Simulation summary

Compound  Space group  System  Functional  Remark  Atomic volume [Å³ per atom]  experiment
Pb3O4  P42/mbc  -3.6% uniaxial strain along [110]  PET-OMat-S (machine-learned potential)  -  19  unstrained Pb3O4 (P42/mbc): volume 18.20 Å³/atom (293 K, diffraction)
tetragonal HfSi₅N₈  I4̄  -  PET-OMat-S (machine-learned potential)  -  11  -
trigonal gallium aluminum phosphide GaAl₂P₃  P3m1  [0001] axis strained uniaxially by +0.8%  r²SCAN  -  21  -
hexagonal Ti-Ta-Cu compound Ti₂TaCu₆  P6/mmm  pressure: 3 GPa  PET-OMAD-S (machine-learned potential)  -  13  -
orthorhombic PbSi₅Ge₆  C222  -  PET-OMat-S (machine-learned potential)  -  23  -
tetragonal barium strontium tin oxide Ba₂SrSn₂O₇  I4/mmm  pressure: 10 GPa  PBEsol  -  14  -
monoclinic strontium oxide SrO₄  P2/m  -  rev-vdW-DF2  -  15  -
rhombohedral magnesium silver manganese oxide MgAg₂Mn₂O₆  R3̄  -  HSE06  -  12  -
tetragonal GdBi₂O₄Cl  P4/mmm  ε_biax = -3% in the (001) plane  HSE06  -  16  unstrained GdBi2O4Cl (P4/mmm): volume 16.75 Å³/atom (diffraction)
tetragonal potassium scandium telluride KScTe₄  P4/nbm  -  r²SCAN  -  32  -
Ir2Rh4Al3Ga3  Pmmm  -  HSE12  -  13  -
tetragonal Ca₃SbBrCl₂  P4/mmm  -  BLYP  -  33  -
orthorhombic CS₂  Cmce  pressure: 2 GPa  PET-MAD-S 1.6+D3(BJ) (machine-learned potential)  -  21  -
monoclinic hafnium zirconium tin sulfide Hf₂ZrSnS₈  P2/m  -  r2SCAN+rVV10  -  23  -
tetragonal RaAgSF  P4/nmm  -  r²SCAN  -  22  -
rhombohedral Pb₄PtS₂Se₃  R3m  -  PBEsol  -  25  -
orthorhombic GaSCl  Amm2  ε_biax = -0.75% in the (001) plane  r2SCAN+D3(BJ)  -  25  -
TaPt3  I4/mmm  -  PBEsol  -  15  TaPt3 (Pmmn): volume 15.39 Å³/atom (diffraction)
tetragonal Mo-Co-Pt compound MoCo₃Pt₄  I4/mmm  -  PBEsol  -  13  -
monoclinic Ca-Mg-In-Ga compound CaMg₅InGa  C2/c  -  HSE06  doubtful: the k-mesh, or the interpolation on it, may be too coarse  24  -
SnNb3Se6Te2  P3m1  at 4.5 GPa  r2SCAN+rVV10  -  22  -
monoclinic C₆H₆N₂O₅  P2₁/c  pressure: 2 GPa  HSE06+D3  -  9  C6H6N2O5 (P21/c) at ambient pressure: volume 10.14 Å³/atom (150 K, diffraction)
monoclinic La-Cu-Au compound La₂Cu₂Au₃  C2/m  pressure: 1 GPa  PBEsol  -  20  -
monoclinic Cu-In-Au compound Cu₂In₃Au₂  C2/m  -  HSE12  -  19  -